DFT results

compound, symmetry, method, cell volume per atom [Å^3/atom], lab value
PbLa, I4_1/amd, r²SCAN, 32.3, -
Sc4C2SbAs, Amm2, r²SCAN, 17.3, -
ScGdGe, I4/mmm, MACE-MPA-0 (machine-learned potential), 23.7, -
Ag2HgI4 (silver mercury iodide), I-42m, r²SCAN, 38.5, Ag2HgI4 (I-4): volume = 36.01 Å³/atom (diffraction)